At the SOGGA11 level, GaNi3 (space group I4/mmm) (+1.5% uniaxial strain along [110], other dimensions held) (remark: doubtful: the average over energy may be far from the value at the Fermi level itself, and can even change the other way) shows a density of states within about 0.2 eV of the Fermi level of 1.567 states/eV per atom.
At the DFT-PBEsol level, MnTl3Cl5 (space group I4/mcm) shows a bulk modulus of 21 GPa.
When unstrained KTlCl4 (I41/a) is measured, the volume is 30.33 Å³/atom (diffraction). According to PET-MAD-S 1.6 (machine-learned potential), KTlCl4 (space group I41/a) (+4.5% biaxial strain in the (100) plane) has a volume of 32.1 Å³/atom.
At the DFT-r2SCAN level, NiGe (space group C2/m) (+1.5% biaxial strain in the (001) plane, other dimensions held) shows a mean distance to the nearest neighbour of 2.424 Å, a shortest distance from Ge to its first shell of neighbours of 2.399 Å and a longest distance from Ge to its first shell of neighbours of 2.530 Å.
At the DFT-PBEsol level, Nb8Mn (space group I4/mmm) shows a density of states within about 0.2 eV of the Fermi level of 1.157 states/eV per atom, a shear modulus (Hill average) of 31.72 GPa, a Young's modulus (Hill average) of 90.17 GPa, an elastic constant C11 of 277.8 GPa, an elastic constant C12 of 140.8 GPa and an elastic constant C13 of 149.9 GPa.
At the DFT-r2SCAN level, NbW2Mo4 (space group C2/m) (+0.8% uniaxial strain along [001]) shows a volume of 16.1 Å³/atom.
According to RPA@r²SCAN, KBrF2 (space group R-3m) has an energy of formation of -1.87 eV/atom.
In the lab, USb2 (P4/nmm) shows a formation enthalpy of -176 kJ/mol (at 298 K, from a table of recommended values). According to DFT-PBEsol, USb2 (space group Pnma) has an energy of formation of -0.16 eV/atom.
According to DFT-HSE06, V3ZrO6 (space group R-3) (remark: doubtful: the run may have ended in a false, metastable or unconverged electronic or spin state) has a density of 4.752 g/cm³, a mean distance to the nearest neighbour of 1.899 Å, a lattice constant a of 7.779 Å, a lattice constant c of 13.61 Å and a mean distance from the V site to its 5 nearest neighbours of 1.997 Å.
At the mBEEF level, Ir2TaYSb2 (space group Pmn21) shows a calculated band gap of 0.89 eV.
At the MGGAC level, ZnCd2Mg3S6 (space group P3m1) shows a mean electron mass of 0.30 m_e.
According to DFT-PBEsol, ScYTe4 (space group C2) has a volume of 27.4 Å³/atom.
According to GAM, CdSrCrSnO6 (space group F-43m) (remark: doubtful: the average over energy may be far from the value at the Fermi level itself, and can even change the other way) has a density of states within about 0.2 eV of the Fermi level of 0.392 states/eV per atom.
At the TM level, GaMo4Te4Se4 (space group F-43m) (+0.75% biaxial strain in the (001) plane) (remark: doubtful: the smearing may have much effect on the result) shows a spin polarisation near the Fermi level of -12.62 % and a largest spin moment on one atom of 0.198 μB.
At the AM05 level, ZnHg2MgTe4 (space group Pmm2) shows a volume of 32.4 Å³/atom.
At the DFT-r2SCAN level, Sn4CuAu2Co (space group P3m1) shows a density of states within about 0.2 eV of the Fermi level of 0.407 states/eV per atom.
According to DFT-PBEsol, Ga3AgPtPd3La2 (space group Cm) has a calculated band gap of 0.00 eV.
At the r²SCAN+rVV10 level, Nb2Sn3SSe9 (space group P3m1) shows a density of 5.854 g/cm³, a mean distance to the nearest neighbour of 2.651 Å, a lattice constant a of 3.690 Å, a lattice constant c of 30.90 Å and a mean distance from the Nb site to its 6 nearest neighbours of 2.641 Å.
According to rev-vdW-DF2, Zr4S5Se2Te (space group P3m1) (at 4 GPa) has a volume of 21.8 Å³/atom.
At the PET-OMat-S (machine-learned potential) level, Al3In2P5 (space group R3m) shows an elastic constant C44 of 34.13 GPa, a Poisson's ratio (Hill average) of 0.273, a Vickers hardness (empirical estimate) of 5.829 GPa, a longitudinal speed of sound in a polycrystal of 6.055 km/s, a transverse speed of sound in a polycrystal of 3.386 km/s and an elastic Debye temperature of 394.8 K.
At the DFT (LDA) level, PtIr (space group I41/amd) shows a calculated band gap of 0.00 eV.
According to DFT-HSE06, Al2Ni4HfSc (space group P-6m2) has an energy of formation of -0.64 eV/atom.
At the HSE12 level, P2O2Te (space group I4/mmm) shows a volume of 13.7 Å³/atom.
According to DFT-PBEsol, scheelite VScO4 (remark: doubtful) has a mean electron mass of 3.37 m_e.